| Crystal | Space group | Case | experimental value | Method | Remark | Result |
|---|---|---|---|---|---|---|
| PtGe | No. 12 | at 2 GPa | PtGe (Pnma) at ambient pressure: volume = 16.14 Å³/atom (diffraction) | HSE06 | - | average volume per atom 17.7 Å³/atom |
| NaCuHgSiSSe<sub>3</sub> | No. 1 | - | - | HSE06 | - | calculated smallest valence-to-conduction band gap at the same k-point 1.466 eV |
| La2OS2 | P4/nmm | - | - | TASK | - | directionally averaged hole effective mass (harmonic mean) 1.372 m_0 |
| CaTiIr | No. 129 | - | - | LDA | - | enthalpy of formation -0.54 eV/atom |
| GeSi6C | P3m1 | +1.5% biaxial strain in the (0001) plane, other dimensions held | - | r2SCAN | - | average nearest-neighbour interatomic distance 2.236 angstrom; distance from silicon to the closest atom in its first coordination shell 2.222 angstrom; distance from Si to its farthest first-shell neighbor 2.373 angstrom |
| AgCu<sub>2</sub>I<sub>4</sub> | No. 111 | +2.4% biaxial strain in the (001) plane, other dimensions held | - | PBEsol | - | density of electronic states g(E) within roughly 0.2 eV on either side of the Fermi level 0.751 states/eV per atom; strain energy E<sub>s</sub> 6.043 meV/atom; average of the two in-plane principal stresses (tension taken as positive) 1.220 GPa |
| Sc<sub>3</sub>As<sub>2</sub> | No. 166 | - | - | vdW-DF3-opt2 | - | enthalpy of formation -1.02 eV/atom |
| YScGaN3 | P3m1 | +1.5% uniaxial strain along [1-100], other dimensions held | - | GLLB-SC | - | calculated smallest valence-to-conduction band gap at the same k-point 3.202 eV |
| Y4ZrTa3As4 | C2/m | - | - | PET-OMat-S (machine-learned potential) | - | enthalpy of formation -0.86 eV/atom |
| CaYSeS | No. 160 | +1.2% shear strain between [0001] and [1-100] | - | optPBE-vdW | - | density of electronic states g(E) within roughly 0.2 eV on either side of the Fermi level 0.373 states/eV per atom; average electron speed at the Fermi level 5.867 10⁵ m/s; strain energy E<sub>s</sub> 0.619 meV/atom; τ 0.700 GPa |
| BePbSb<sub>2</sub> | No. 122 | +2% biaxial strain in the (100) plane | - | r2SCAN-L | - | average volume per atom 30.1 Å³/atom |
| GeN | No. 58 | - | - | PBEsol | doubtful: two programs disagree under PBEsol | enthalpy of formation -0.04 eV/atom |
| hcp Ni | No. 194 | +3% shear strain between [1-100] and [11-20] | unstrained Ni (fcc, Fm-3m): saturation moment per atom = 0.6 μB | LDA (VWN) | - | total magnetic moment per atom 0.61 μB/atom |
| Nb<sub>3</sub>MoS<sub>8</sub> | No. 160 | -1.5% biaxial strain in the (0001) plane | - | r2SCAN+D3(BJ) | - | lowest ω<sub>opt</sub>(Γ) (< 0 if imaginary) 93.29 cm-1 |
| KBrF<sub>2</sub> | No. 194 | - | - | HSE06 | - | calculated smallest valence-to-conduction band gap at the same k-point 4.334 eV |
| InGeGaTe<sub>3</sub> | No. 156 | - | - | HSE06 | - | calculated band gap 0.00 eV |